DFT results

BiCuS3Sr (#63) by MACE-MPA-0 (machine-learned potential) (remark: without LO-TO splitting) => highest zone-center phonon frequency 280 cm⁻¹
Ag2CdSiSe3Te (Cm), -3% biaxial strain in the (100) plane by PET-OMAD-S (machine-learned potential) (remark: without LO-TO splitting) => highest zone-center phonon frequency 410 cm⁻¹
Al2SeSn (#122) by DFT-PBEsol (remark: without LO-TO splitting) => highest zone-center phonon frequency 336 cm⁻¹
Fr2LuAgBr6 (Fm-3m), +1.5% uniaxial strain along [110], other dimensions held by DFT-PBEsol (remark: without LO-TO splitting) => highest zone-center phonon frequency 180 cm⁻¹
Al4BaS4Se4Sr (#21), at 4 GPa by DFT-PBEsol (remark: without LO-TO splitting) => highest zone-center phonon frequency 494 cm⁻¹
AgBaH6Ir (#216) by PET-MAD-S 1.6 (machine-learned potential) (remark: without LO-TO splitting) => highest zone-center phonon frequency 2009 cm⁻¹
AgAlCd2Te4 (#121), +3% biaxial strain in the (001) plane, other dimensions held by DFT-r2SCAN (remark: without LO-TO splitting) => highest zone-center phonon frequency 279 cm⁻¹
BPtRh2Y (#123) by DFT-HSE06 (remark: without LO-TO splitting) => highest zone-center phonon frequency 579 cm⁻¹
AgCu3Ni (#44) by DFT-HSE06 (remark: without LO-TO splitting) => highest zone-center phonon frequency 243 cm⁻¹
AgCa2GaRh (#44) by DFT-PBEsol (remark: without LO-TO splitting) => highest zone-center phonon frequency 236 cm⁻¹
AlBP2 (#31) by DFT-PBEsol (remark: without LO-TO splitting) => highest zone-center phonon frequency 684 cm⁻¹
Ca2V2O7 (calcium pyrovanadate) (#2), +2% biaxial strain in the (001) plane, other dimensions held by DFT-r2SCAN (remark: without LO-TO splitting) => highest zone-center phonon frequency 927 cm⁻¹
CdHgSe2 (#8), at 4 GPa by Stillinger-Weber (force field) (remark: without LO-TO splitting) => highest zone-center phonon frequency 262 cm⁻¹
Co2Fe (#15) by DFT-PBEsol (remark: without LO-TO splitting) => highest zone-center phonon frequency 309 cm⁻¹
ZnO (P3m1) by DFT-r2SCAN (remark: without LO-TO splitting) => highest zone-center phonon frequency 560 cm⁻¹ [experimental value: ZnO (P63mc): highest zone-centre phonon 552 cm⁻¹ (the silent B1 mode, at 10 K, by inelastic neutron scattering, on a single crystal)]
GaAlNP (R3m), at 2 GPa by DFT-PBEsol (remark: without LO-TO splitting) => highest zone-center phonon frequency 677 cm⁻¹